{"formula": "cubic lead titanium oxide", "sg": "Pm-3m", "case": "Pm-3m starting model", "xc": "GW (G0W0@PBE)", "calculated E_gap [eV]": 3.04}
{"formula": "cubic BZO", "case": "pressure: 8 GPa, input structure: P4mm", "xc": "GLLB-SC", "calculated E_gap [eV]": 6.32, "measured": "BaZrO3 (cubic perovskite, Pm-3m) at ambient pressure: band gap = 5.3 eV"}
{"formula": "Pb2MgWO6", "sg": "Fm-3m", "case": "on the lattice of Ba2MgWO6", "xc": "HSE06", "calculated E_gap [eV]": 3.66}
{"formula": "Ge2Ga2O5", "sg": "P-3m1", "xc": "LDA", "calculated E_gap [eV]": 0.63}
{"formula": "VScTe10", "case": "ultrathin sheet, in-plane ε_xx = ε_yy = +1.6%", "xc": "PBEsol", "calculated E_gap [eV]": 0.00}
{"formula": "trigonal Ir2Co", "sg": "P-3m1", "case": "+1% isotropic strain within the (0001) plane", "xc": "r²SCAN", "calculated E_gap [eV]": 0.00}
{"formula": "orthorhombic ordered Sn0.25Ge0.5Si0.25O2", "sg": "Imm2", "case": "12 GPa", "xc": "HSE06@PBE", "calculated E_gap [eV]": 4.31}
{"formula": "orthorhombic PbHfSrBaO6", "sg": "Pmm2", "xc": "r²SCAN", "calculated E_gap [eV]": 1.76}
{"formula": "hexagonal ordered W0.25Mo0.75S2", "sg": "P-6m2", "case": "+1.5% [11-20] uniaxial strain", "xc": "GW (G0W0@PBE)", "calculated E_gap [eV]": 1.26}
{"formula": "tetragonal PaYO4", "sg": "I41/amd", "case": "+1.5% isotropic strain within the (001) plane", "xc": "r²SCAN", "calculated E_gap [eV]": 3.10}
{"formula": "tetragonal Ni2LaGe2", "sg": "I4/mmm", "xc": "r²SCAN", "calculated E_gap [eV]": 0.00, "measured": "band gap = 0 eV (a metal, no gap)"}
{"formula": "rhombohedral BiInAu4", "sg": "R3", "case": "-4.5% isotropic strain within the (0001) plane", "xc": "r²SCAN", "calculated E_gap [eV]": 0.00}